DFT results

Be$_3$MgS$_2$Te$_2$ (R3m) by OFR2 -> CBM effective mass 0.40 mₑ
SbSc (P6$_3$/mmc), pressurized to 2 GPa by HSEsol -> cell volume per atom 24.5 Å3/atom; vs lab value: SbSc (Fm-3m) at ambient pressure: volume 25.05 Å³/atom (diffraction)